Computed values

Task: estimate the r2SCAN result for Bi₂Zr₂Sc₄ON in I4/mmm.
Answer: cell volume per atom 18 Å³/atom

Task: estimate the AM05 result for ZrCoBi in F-43m (-2% uniaxial strain along [110]).
Answer: cell volume per atom 19 Å³/atom

Q: What does r2SCAN give for GaAlBaSe₄ in Ama2?
A: The cell volume per atom is 29 Å³/atom.

Task: estimate the PBEsol result for CsKMg2Sb2 in P4mm.
Answer: cell volume per atom 34 Å³/atom

Q: What does r2SCAN+rVV10 give for W₃Te₅O in Cm?
A: The cell volume per atom is 24 Å³/atom.

Task: estimate the HSE06 result for Ni2PdS4 in Cmmm.
Answer: cell volume per atom 16 Å³/atom

Task: estimate the PET-OMat-S (machine-learned potential) result for RhRu₂ in R32.
Answer: cell volume per atom 14 Å³/atom

Task: estimate the r2SCAN result for InAl3P3As in P3m1.
Answer: cell volume per atom 22 Å³/atom

In the lab, unstrained GeTe (Fm-3m) shows a volume of 26.81 Å³/atom (diffraction).
Q: What does PBEsol give for rhombohedral GeTe ([112̄0] axis strained uniaxially by +1%)?
A: The cell volume per atom is 26 Å³/atom.

Task: estimate the r2SCAN result for BaSrPt2Ge6 in Amm2.
Answer: cell volume per atom 21 Å³/atom

Task: estimate the r2SCAN result for Ga₃GdO₆ in R3.
Answer: cell volume per atom 11 Å³/atom

Task: estimate the r2SCAN+D3(BJ)-ATM result for Hg₃STe₂ in Cc.
Answer: cell volume per atom 32 Å³/atom

Q: What does MS0 give for AgYSr₂F₈ in I4/mmm?
A: The cell volume per atom is 15 Å³/atom.

Q: What does r2SCAN give for AlW₂ZrC₂ in P6₃/mmc?
A: The cell volume per atom is 13 Å³/atom.

Task: estimate the HSE06 result for AgAl4 in R-3m.
Answer: cell volume per atom 17 Å³/atom

Q: What does HISS give for Ga₄N₃As in Cm?
A: The cell volume per atom is 14 Å³/atom.

Task: estimate the r2SCAN result for Al₃Ga₂P₂N₃ in R3m.
Answer: cell volume per atom 14 Å³/atom

Task: estimate the PET-OMAD-S (machine-learned potential) result for Y2ScAg3 in P4/mmm.
Answer: cell volume per atom 22 Å³/atom

Experiment gives PbCl4 (C2/c) at ambient pressure a volume of 30.40 Å³/atom (150 K, diffraction).
Q: What does HSE06+D3(BJ) give for PbCl₄ in C2/c (P = 3 GPa)?
A: The cell volume per atom is 25 Å³/atom.

Q: What does PBEsol give for ordered Mg₀.₅Cd₀.₂₅Zn₀.₂₅Te in R3m?
A: The cell volume per atom is 32 Å³/atom.

Experiment gives TaAgO3 (R3c) a volume of 12.10 Å³/atom (diffraction).
Q: What does r2SCAN give for TaAgO₃ in C2/m?
A: The cell volume per atom is 14 Å³/atom.

Q: What does r2SCAN give for GaAuHf in F4̄3m ((001) plane strained biaxially by +2%)?
A: The cell volume per atom is 20 Å³/atom.

When GaCuSe2 (I-42d) is measured, the volume is 21.76 Å³/atom (293 K, diffraction).
Task: estimate the r2SCAN+D3(BJ)-ATM result for chalcopyrite GaCuSe₂.
Answer: cell volume per atom 22 Å³/atom

Task: estimate the OFR2 result for L12 Ni₃Ge.
Answer: cell volume per atom 11 Å³/atom